Simulation summary

KBiHf2O6 (Pmm2) | HSE06@PBE | calculated bandgap energy: 4.86 eV
Hf2N2O (C2/m) | SCAN | calculated bandgap energy: 2.34 eV
GaBNP (P-6m2), on the lattice of AlBNP | r²SCAN+D3(BJ) | calculated bandgap energy: 0.50 eV
ordered In0.5Ga0.5P0.25As0.75 (Pm) | SCAN | calculated bandgap energy: 0.40 eV
TiSiO4 (Cmmm), +1% biaxial strain in the (001) plane | HSE06 | calculated bandgap energy: 2.67 eV
SnF4 (I4/mmm) | WC | calculated bandgap energy: 3.14 eV
SrLiSn (P6_3/mmc), +1.5% biaxial strain in the (0001) plane, other dimensions held | PBEsol+SOC | calculated bandgap energy: 0.00 eV
Lu (lutecium) (P6_3/mmc), +3% biaxial strain in the (0001) plane | PBEsol | calculated bandgap energy: 0.00 eV; vs experiment: unstrained Lu (P63/mmc): band gap 0 eV (a metal, no gap)
TiGeO4 (Cmmm) | HSE06 | calculated bandgap energy: 2.81 eV
Al3NPAs (P3m1), -0.8% biaxial strain in the (0001) plane | HSE06 | calculated bandgap energy: 0.00 eV
InGa2Al3N6 (Cm), -2.4% biaxial strain in the (010) plane | HSE06@PBE | calculated bandgap energy: 3.49 eV
VOCl (Pmmn), -2.4% biaxial strain in the (001) plane | HSE06 | calculated bandgap energy: 2.26 eV; vs experiment: unstrained VOCl (orthorhombic layered oxyhalide (FeOCl type), Pmmn): band gap 2.0 eV (optical absorption)
SiO2 (silicon(IV) oxide) (P6_322), +1.5% biaxial strain in the (11-20) plane | PBE+D3 | calculated bandgap energy: 5.38 eV; vs experiment: unstrained SiO2 (phase not stated): band gap 9.0 eV (indirect)
ordered Ga0.5Al0.5P0.25Sb0.75 (P-4m2) | PBE | calculated bandgap energy: 0.48 eV
ordered GaSbS1.5Te1.5, two-dimensional crystal, on the lattice of Sc2Sb2S3Te3 | PBE | calculated bandgap energy: 0.22 eV
K2As2SnS6 (P-3), +0.75% uniaxial strain along [11-20] | PBE | calculated bandgap energy: 0.94 eV; vs experiment: unstrained K2As2SnS6 (P-3): band gap 1.89 eV (powder, diffuse reflectance)
Cu2SnS3 (dicopper tin trisulfide) (Cm), -2% uniaxial strain along [100] | PBEsol | calculated bandgap energy: 0.00 eV
TaNbC (P3m1), -1.5% biaxial strain in the (0001) plane | PBEsol | calculated bandgap energy: 0.00 eV
ZnGa2S2Se2 (Cmm2) | r2SCAN | calculated bandgap energy: 1.96 eV
MgCd3Se2Te2 (P3m1) | SCAN | calculated bandgap energy: 0.77 eV
BAlP2 (R3m) | HSE06@PBE | calculated bandgap energy: 1.18 eV
GaAlO3 (R3c), -1% uniaxial strain along [1-100] | HSE06 | calculated bandgap energy: 5.82 eV; vs experiment: GaAlO3 (alloy, R-3c): band gap 6.45 eV (film, XPS energy-loss onset)
ordered TiSi0.5Ge0.5 (P2/m), -1.5% biaxial strain in the (001) plane | r2SCAN | calculated bandgap energy: 0.00 eV
AlB3P4 (P-43m), +1% uniaxial strain along [111] | B3PW91 | calculated bandgap energy: 2.21 eV
tetragonal lead titanium oxide, at 4 GPa | GW (G0W0@PBE) | calculated bandgap energy: 3.28 eV
GeSiN2O (Cm), +1.2% uniaxial strain along [001] | HSE06@PBE | calculated bandgap energy: 5.07 eV
BaSnO2S (P4/mmm), at 3 GPa | PBEsol | calculated bandgap energy: 0.00 eV
titanium(IV) oxide-II | PBE0 | calculated bandgap energy: 4.87 eV; vs experiment: TiO2 (Pbcn): band gap 3.18 eV (powder, nanostructure, valence-loss EELS and UV-VIS diffuse reflectance)
ordered K0.5Na1.5Ga3 (I4mm), -3% biaxial strain in the (001) plane | r2SCAN | calculated bandgap energy: 0.00 eV
Bi-IV (Cmce) | LDA | calculated bandgap energy: 0.00 eV; vs experiment: Bi (phase not stated): band gap 0.8 eV (monolayer, planar honeycomb bonded to SiC(0001), topologically nontrivial gap)
Zr2PtCu (P4/mmm) | LDA (VWN) | calculated bandgap energy: 0.00 eV
Pd4GeTi (P-6m2) | PBE+rVV10L | calculated bandgap energy: 0.00 eV